[DFT (LDA)] AlCd2AgSe4 (I-42m): effective mass of electrons = 0.09 m_e
[DFT (r2SCAN)] Cd2GeSe4 (I-42m): ΔE_f = -0.56 eV per atom
[DFT-PBEsol] Na2H2Te (C2/c): Debye temperature from elastic constants = 215.8 K
[r2SCAN+D3(BJ)] ordered GeS0.8Se1.2 (C2/m) (remark: doubtful: the gap is so narrow that the bands may be inverted): orientationally averaged effective hole mass (harmonic average) = 0.372 m_e
[r2SCAN+D3(BJ)] Cl (Cmce) (remark: doubtful): orientationally averaged effective hole mass (harmonic average) = 3.915 m_e
[PET-OMAD-S (machine-learned potential)] Pb3SnSeTe2S (Pmm2), +0.8% biaxial strain in the (001) plane: E_strain = 0.958 meV/atom, mean in-plane stress σ_∥ (positive = tensile) = 0.620 GPa
[DFT-PBEsol] Hf3Ru4N7 (C2/m) (remark: doubtful: two programs disagree under PBEsol): ΔE_f = -0.57 eV per atom
[hybrid DFT (HSE06)] chalcopyrite copper aluminum diselenide (I-42d): effective mass of electrons = 0.16 m_e
[PBEsol+D3(BJ)] CB4Cl6O (R3m), under +3% shear between [0001] and [11-20] (remark: doubtful: the result may have an error that comes from the set-up or the analysis): effective mass of electrons = 3.04 m_e
[DFT (LDA)] W2RuCu (P4/mmm): near-Fermi-level density of states (DOS, window half-width ≈ 0.2 eV) = 0.595 states/eV per atom, avg. Fermi velocity v_F = 4.811 10⁵ m/s
[DFT-PBEsol] Cr2VTiN4 (Pmm2), at a pressure of 3 GPa (remark: doubtful): magnetic moment per atom = 0.41 μ_B/atom
[rev-vdW-DF2] 1T-platinum diselenide, (0001) in-plane biaxial strain of +2.25%, no out-of-plane cell relaxation: near-Fermi-level density of states (DOS, window half-width ≈ 0.2 eV) = 0.290 states/eV per atom, avg. Fermi velocity v_F = 4.216 10⁵ m/s, E_strain = 14.36 meV/atom, mean in-plane stress σ_∥ (positive = tensile) = 4.780 GPa
[DFT (r2SCAN)] LiTiPb2O6 (R3): volume = 12.6 Å^3/atom
[r2SCAN-L] Mo4Ta3 (R3m) (remark: doubtful: it includes the strain energy of another functional's geometry): ΔE (vs. I4/mmm phase) = 56.72 meV/atom
[DFT (r2SCAN)] SnCoHf (P-62m) (remark: doubtful: the average over energy may be far from the value at the Fermi level itself, and can even change the other way): near-Fermi-level density of states (DOS, window half-width ≈ 0.2 eV) = 0.286 states/eV per atom
[GLLB-SC] BeCuGaSe3 (Cc), +1% biaxial strain in the (001) plane, other dimensions held: effective mass of electrons = 0.15 m_e
[DFT (LDA)] SnCo2 (P63/mmc), in the Co2Ge lattice: near-Fermi-level density of states (DOS, window half-width ≈ 0.2 eV) = 1.110 states/eV per atom, maximum spin magnetic moment on a single atom = 0.000 μ_B
[hybrid DFT (HSE06)] PtMo3S4Te4 (P2/m) (remark: doubtful: it includes the strain energy of another functional's geometry): ΔE_f = -0.33 eV per atom
[PBEsol+DMFT] GaNi2Fe4Ge (P-4m2): calculated electronic band gap = 0.00 eV
[DFT (r2SCAN)] Zn2Au2Sr3As4 (P-3m1): near-Fermi-level density of states (DOS, window half-width ≈ 0.4 eV) = 0.065 states/eV per atom
[DFT-PBEsol] Pd3Rh (Cmmm): shear sound speed (polycrystalline) = 2.547 km/s, Debye temperature from elastic constants = 351.1 K
[DFT (r2SCAN)] Mn4HfSc5 (P4/mmm): near-Fermi-level density of states (DOS, window half-width ≈ 0.2 eV) = 1.174 states/eV per atom, spin polarization ratio near the Fermi energy = -30.06 %, G_Hill = 36.17 GPa, Young's modulus (Voigt–Reuss–Hill average) = 91.49 GPa, c11 = 101.3 GPa, c12 = 42.36 GPa
[MACE-MPA-0 (machine-learned potential)] AlTi4N3 (P63/mmc), ε_biax = +2% in the (10-10) plane: E_strain = 12.17 meV/atom, mean in-plane stress σ_∥ (positive = tensile) = 8.232 GPa
[DFT-PBEsol] BiSbO4 (I41/amd): total (electronic + ionic) dielectric constant = 28.4 [experiment: BiSbO4 (C2/c): static permittivity 20.1 (powder, dielectric measurement at 1 MHz)]
[vdW-DF-C09] PtSn2Te6 (P-3m1): volume = 28.7 Å^3/atom
[LAK] ReCoSe4 (Cmmm): near-Fermi-level density of states (DOS, window half-width ≈ 0.2 eV) = 0.672 states/eV per atom
[DFT-PBEsol] ordered Rb0.5Na2.5As (Immm), ε_biax = -0.5% in the (010) plane: volume = 31.0 Å^3/atom
[optB88-vdW] Sr2HfNbS6 (P4/mmm): volume = 23.7 Å^3/atom
[BEEF-vdW] IrCoTa (P63/mmc): ΔE_f = -0.45 eV per atom
[BEEF-vdW] Cd6S4SeTe (Cm): effective mass of electrons = 0.10 m_e
[MACE-MPA-0+D3(BJ) (machine-learned potential)] Mn2Li14O9 (P-3), ε_biax = +3% in the (0001) plane: volume = 9.8 Å^3/atom
[hybrid DFT (HSE06)] ZrCdN2 (P3m1): calculated E_g^dir = 2.405 eV, orientationally averaged effective hole mass (harmonic average) = 0.454 m_e, G_Hill = 65.64 GPa, Young's modulus (Voigt–Reuss–Hill average) = 175.4 GPa, c11 = 325.2 GPa, c12 = 120.8 GPa